Task: estimate the HSE12s+SOC result for Ga$_2$ZnZr (space group P4/mmm) (at p = 1.5 GPa).
Answer: theoretical energy gap 0.0 eV

Q: What does SevenNet-0 (machine-learned potential) give for AlGa$_7$N$_5$As$_3$ (space group P3m1) (-3% (0001) biaxial strain)?
A: The lowest optical-branch frequency at the BZ center (negative for an imaginary mode) is 47.02 cm-1.

Q: What does DFT-r2SCAN give for Pt$_2$NbZn (space group P4/mmm)?
A: The D(E) averaged from about 0.2 eV below to about 0.2 eV above E$_F$ is 0.358 states/eV per atom.

Task: estimate the HSE06+D3(BJ) result for HfSnS2Te2 (space group P3m1).
Answer: incompressibility 40 GPa

Q: What does DFT-r2SCAN give for Ni$_3$Co (space group I4/mmm)?
A: The D(E) averaged from about 0.2 eV below to about 0.2 eV above E$_F$ is 1.148 states/eV per atom, the ⟨v$_F$⟩ is 2.841 10⁵ m/s, the spin polarization P close to the Fermi level is -76.05 % and the max. atomic spin moment m$_s$ is 1.957 Bohr magnetons.
Experiment gives Ni3Co (alloy, Fm-3m) an ordered moment of 1.9 μB (for Co, neutron diffuse scattering).

Q: What does DFT-HSE06 give for LiNa$_3$Cs$_2$P$_2$ (space group Pm)?
A: The heat of formation is -0.4 eV/atom.

Q: What does MS0 give for GeTe (space group P63/mmc)?
A: The D(E) averaged from about 0.2 eV below to about 0.2 eV above E$_F$ is 0.194 states/eV per atom and the ⟨v$_F$⟩ is 6.561 10⁵ m/s.

Q: What does DFT-PBEsol give for titanium(IV) carbide (space group P$\bar{6}$m2)?
A: The D(E) averaged from about 0.2 eV below to about 0.2 eV above E$_F$ is 0.196 states/eV per atom.

Task: estimate the DFT-PBEsol result for Ca$_3$PN$_3$ (space group P4/mmm).
Answer: incompressibility 83 GPa

Q: What does DFT-r2SCAN give for PbSnZn$_2$Sb$_4$ (space group I$\bar{4}$) (at p = 1.5 GPa)?
A: The a-axis lattice constant is 6.284 angstrom, the c-axis lattice parameter is 12.67 angstrom, the crystal density is 6.262 g/cc, the ⟨d$_{NN}$⟩ is 2.673 angstrom, the shortest Pb–neighbor distance in the first coordination shell is 2.889 angstrom and the maximum first-shell bond length around lead is 2.889 angstrom.

Task: estimate the PET-MAD-S 1.6 (machine-learned potential) result for HgSnS$_2$ (space group R3m).
Answer: average volume per atom 27 Å^3/atom

Task: estimate the vdW-DF-cx result for ordered In$_{0.2}$Ga$_{0.8}$As (space group R3m) (remark: doubtful: it includes the strain energy of another functional's geometry).
Answer: heat of formation -0.3 eV/atom

Q: What does DFT-PBEsol give for B2 ZrRh?
A: The theoretical energy gap is 0.0 eV.
As measured, ZrRh (phase not stated) has a band gap of 0 eV (a metal, no gap).

Task: estimate the DFT-PBEsol result for Al$_3$GaP$_3$Sb (space group Cm).
Answer: lowest optical-branch frequency at the BZ center (negative for an imaginary mode) 54.88 cm-1

Q: What does DFT-r2SCAN give for YLu$_3$O$_6$ (space group P3m1)?
A: The lowest optical-branch frequency at the BZ center (negative for an imaginary mode) is 62.52 cm-1.

Task: estimate the DFT-r2SCAN result for Sn$_2$CdHgSb$_4$ (space group I$\bar{4}$).
Answer: lowest optical-branch frequency at the BZ center (negative for an imaginary mode) 26.66 cm-1

Q: What does DFT-r2SCAN give for Ag$_3$ScAs$_2$O$_8$ (space group C2/m) (at p = 2 GPa)?
A: The average volume per atom is 13 Å^3/atom.

Q: What does DFT-r2SCAN give for Sr3YSi4 (space group Cm)?
A: The heat of formation is -0.6 eV/atom.

Q: What does optB88-vdW give for Pb3GeSi6 (space group R3m)?
A: The theoretical energy gap is 0.0 eV.

Q: What does DFT-PBEsol give for Sn$_3$Cd$_2$O$_8$ (space group C2/m) (at p = 3 GPa)?
A: The average volume per atom is 13 Å^3/atom.

Task: estimate the DFT-PBEsol result for Si4C3Ge (space group I-42m) (at 2.5 GPa).
Answer: average volume per atom 12 Å^3/atom

Q: What does DFT-HSE06 give for orthorhombic BaCaSn<sub>2</sub>O<sub>6</sub> (space group Imm2)?
A: The theoretical lowest direct bandgap is 3.404 eV.

Task: estimate the AM05 result for SnCu$_4$ (space group I4/m).
Answer: average volume per atom 13 Å^3/atom

Q: What does DFT (LDA) give for AgCu$_3$Cl$_4$ (space group I$\bar{4}$2m) (-1.6% (001) biaxial strain)?
A: The average volume per atom is 19 Å^3/atom.